With PBE+D3(BJ), we obtain for a freestanding sheet of FeMnSeTe (space group Pmm2, no. 25) (1L) a magnetic moment per atom of 0.9 μ_B/atom. With HSE06@PBE, we obtain for GeBiSbTe4 (space group P21/m, no. 11) a calculated Eg^dir of 0.669 eV. When GeBiSbTe4 (trigonal, R-3m) is measured, the band gap is 0.2 eV. Calculations on ordered Na0.5Li0.5Ta0.5Nb0.5O3 (space group R3, no. 146) with DFT-PBE yield an electron effective mass of 1.19 m_0. Calculations on the (001) surface of Al2Ge2O7 (space group C2/c) (4.6 Å film) with r²SCAN+rVV10 (remark: doubtful: it includes the strain energy of another functional's geometry) yield a surface energy of 1.7 J/m2. Calculations on the (100) surface of ZrTiO4 (space group C2/m) (15.4 Å film) with MACE-MPA-0+D3(BJ) (machine-learned potential) yield a surface energy of 1.3 J/m2. Calculations on alpha-GeSe with PET-MAD-S 1.6 (machine-learned potential) (remark: doubtful: it includes the strain energy of another functional's geometry) yield a ΔEf of -0.2 eV/atom. Experiment gives it a formation enthalpy of -50.3 kJ/mol, or -0.261 eV/atom (298.15 K, fluorine combustion calorimetry). With DFT-PBE, we obtain for Au substituting for Ni in CoNiSi4 (space group R-3m) (1 in 4) (remark: doubtful: it includes the strain energy of another functional's geometry) a substitution energy of 2.3 eV. With PW91, we obtain for ordered Sn0.5Ge0.5O2 (space group Cmmm, no. 65) a calculated energy band gap of 0.4 eV. With DFT (r2SCAN), we obtain for C11b NbSi2 an electronic density of states near the Fermi level (within about 0.2 eV) of 0.285 states/eV per atom and an average vF of 7.329 10⁵ m/s. With DFT-PBE, we obtain for Ga on the Fe site in L12 FePd3 (1 in every 8 substituted) an electronic density of states near the Fermi level (within about 0.4 eV) of 0.990 states/eV per atom, a degree of spin polarisation around EF of -41.26 %, a total spin magnetic moment of the cell of 30.18 μ_B and a largest on-site spin moment of 3.289 μ_B. With DFT-PBE, we obtain for a neutral vacant Si site (site 1 of 2) in ordered Ge0.25Si0.75O2 (space group C2, no. 5) (supercell size: 24 atoms) a total spin magnetic moment of the cell of 4 μ_B and a largest on-site spin moment of 0.560 μ_B. Calculations on Co on the Mn site in Fe3Mn (space group Cmmm, no. 65) (25% Co doping) with DFT-PBE (remark: doubtful) yield an electronic density of states near the Fermi level (within about 0.4 eV) of 1.002 states/eV per atom, a degree of spin polarisation around EF of 24.21 %, a total spin magnetic moment of the cell of 31.1 μ_B and a largest on-site spin moment of 2.354 μ_B. Calculations on a neutral vacant O site (site 6 of 6) in ordered Hf0.75Zr0.25O2 (space group Pmm2, no. 25) (supercell size: 24 atoms) with DFT-PBE yield a largest atomic shift in the host crystal of 0.094 Å. With PET-OMat-S (machine-learned potential), we obtain for ordered NbWS2.5Te1.5 (space group Pm, no. 6) (remark: doubtful: it includes the strain energy of another functional's geometry) a ΔEf of -0.6 eV/atom. With DFT (r2SCAN), we obtain for Bi on the Sb site in pyrite-type PtSb2 (12.5% Bi doping) a cell length a of 6.536 Å, a mean dopant–neighbour distance over the 4 closest atoms of 2.796 Å and a ΔV/V (per-atom volumes) of 1.575 %. Calculations on a neutral vacant In site (site 2 of 5) in AlIn5As6 (space group P1, no. 1) (36-atom cell, chemical potentials of the pure elements) with PET-MAD-S 1.6 (machine-learned potential) yield a formation energy of 3.9 eV. Calculations on the (100) TiZrN surface (space group Pmn21, no. 31) (6.4 Å slab) with DFT (LDA) yield an E_vac − EF of 3.3 eV. With DFT-PBE, we obtain for N on the O site (3-fold site) in monoclinic NbYO4 (12.5% N doping) a total spin magnetic moment of the cell of 1 μ_B and a largest on-site spin moment of 0.253 μ_B. Calculations on the (100) surface of TiNiGe2 (space group Pmn21) (7.7 Å film) with DFT (r2SCAN) yield an electronic density of states near the Fermi level (within about 0.2 eV) of 0.562 states/eV per atom. Calculations on SrAuSi3 (space group I4mm) with DFT (r2SCAN) yield a cell length a of 4.409 Å, a c lattice constant of 9.980 Å, a theoretical density of 6.316 g/cc, a nearest-neighbor distance averaged over all atoms of 2.673 Å and a smallest interatomic separation of 2.521 Å. Measurements on it find a = 4.409, c = 9.947 Å. Calculations on Te on the P site in wurtzite BP (space group P63mc, no. 186) (1 in every 18 substituted) with SevenNet-l3i5 (machine-learned potential) yield a substitution energy of 2.1 eV. With DFT-PBEsol, we obtain for the (100) VTiO4 surface (space group P-421m, no. 113) (4.6 Å slab) an electronic density of states near the Fermi level (within about 0.2 eV) of 0.376 states/eV per atom, a degree of spin polarisation around EF of 92.86 % and a largest on-site spin moment of 0.636 μ_B. With DFT-PBE, we obtain for a sheet of NbWTe3S (remark: doubtful) an E_vac − EF of 4.6 eV. Calculations on a sheet of BiSb3Te6 (space group Pm) (1 layer) with r²SCAN+D4 (remark: doubtful: it includes the strain energy of another functional's geometry) yield a ΔEf of -0.1 eV/atom. With DFT-PBE, we obtain for the (10-10) CrPtSb2 surface (space group P-3m1, no. 164) (10.7 Å slab) an electronic density of states near the Fermi level (within about 0.2 eV) of 0.449 states/eV per atom, a degree of spin polarisation around EF of 32.78 % and a largest on-site spin moment of 3.761 μ_B. With PBE+D3, we obtain for Mg on the Ag site in In4CuAg (space group I422, no. 97) (25% Mg doping) an electronic density of states near the Fermi level (within about 0.4 eV) of 0.382 states/eV per atom. Calculations on the (110) surface of Mo (space group Im-3m) (11.1 Å film) with DFT-PBEsol yield an electronic density of states near the Fermi level (within about 0.2 eV) of 0.819 states/eV per atom. Calculations on the (001) Fe surface (space group Fm-3m, no. 225) (8.5 Å slab) with DFT-PBE (remark: doubtful) yield an E_vac − EF of 4.9 eV. As measured, Fe (Im-3m) has a work function of 4.4 eV ((001) face, approximate value). With DFT-PBE, we obtain for the (100) ordered Ge0.25Si0.75 surface (space group P2/m, no. 10) (6.4 Å film with H-terminated surfaces) an electron affinity of 3.5 eV. With r²SCAN0, we obtain for Ni3MgK4F12 (space group Im-3m, no. 229) (remark: not the ground state) a largest on-site spin moment of 1.840 μ_B. With DFT-PBEsol, we obtain for ordered Sc0.8Ga0.2N (space group C2/m, no. 12) a volume of 11 Å^3/atom. Calculations on the (110) ordered Ge0.5Si0.5O2 surface (space group C2221, no. 20) (10.0 Å slab) with DFT-PBEsol yield an ionization potential (IP) of 8.1 eV.